DFT results

Calculations on SrMgHfPbO6 (space group Pmm2) with r2SCANh yield a calculated smallest direct gap of 3.092 eV.
Calculations on W4Se5Te3 (space group P3m1) with HSE06@PBE yield a calculated smallest direct gap of 1.448 eV.
With DFT (LDA), we obtain for Al2CO (space group P-6m2) a calculated smallest direct gap of 1.674 eV.
Calculations on SrTiO3 (space group R3m) with GW (G0W0@PBE) yield a calculated smallest direct gap of 4.222 eV. When SrTiO3 (Pm-3m) is measured, the smallest direct gap is 3.74 eV (photoelectrolysis quantum efficiency).
Calculations on ordered Ge0.5Si0.5O2 (space group #20) with HSE06@PBE yield a calculated smallest direct gap of 6.095 eV.
With HSE06@PBE, we obtain for Ga4B3P7 (space group #8) a calculated smallest direct gap of 1.479 eV.
Calculations on ordered MoSe1.5Te0.5 (space group #31) with HSE06@PBE yield a calculated smallest direct gap of 1.226 eV. As measured, MoSe1.5Te0.5 (alloy, P63/mmc) has an optical gap of 1.42 eV (1 layer, photoluminescence peak).
With HSE06@PBE, we obtain for a sheet of GeSe a calculated smallest direct gap of 1.253 eV.
With HSE06@PBE, we obtain for BaCaMgTeO6 (space group F-43m) (on the lattice of BaSrMgTeO6) a calculated smallest direct gap of 3.986 eV.
Calculations on GePb2O6 (space group C2) with DFT-PBE yield a calculated smallest direct gap of 0.378 eV.
With HSE06@PBE, we obtain for SnGeSiSe6 (space group #3) (-0.8% biaxial strain in the (100) plane) a calculated smallest direct gap of 1.058 eV.
Calculations on a sheet of Ge4Te3S (+2.4% biaxial strain in its plane) with DFT-PBE yield a calculated smallest direct gap of 1.115 eV.
Calculations on MgZn3O4 (space group P3m1) (-1.6% biaxial strain in the (0001) plane) with HSE06@PBE yield a calculated smallest direct gap of 2.994 eV. In experiments on MgZn3O4 (alloy, P63mc), the band gap is 3.83 eV (film, optical absorption).
Calculations on InGaAl2S5O (space group P1) (+1.5% biaxial strain in the (001) plane) with DFT-PBEsol yield a calculated smallest direct gap of 1.268 eV.
With PBE+D3, we obtain for ordered In0.5Al0.5P (space group #156) (-0.5% biaxial strain in the (0001) plane) a calculated smallest direct gap of 1.383 eV. In experiments on In0.5Al0.5P (alloy, F-43m), the smallest direct gap is 2.61 eV (film, 6e+17 carriers per cm³, p-type cladding layer in laser structure, photoreflectance).
With DFT (LDA), we obtain for ordered AlP0.5As0.5 (space group #156) a calculated smallest direct gap of 2.058 eV.